Calculated properties

## tetragonal germanium monophosphide
OFR2 results
average volume per atom: 17.7 A^3/atom
observed: GeP (C2/m): volume 20.75 Å³/atom (90 K, diffraction)

## Ti5Te in Cmmm, #65
HSE results
average volume per atom: 17.5 A^3/atom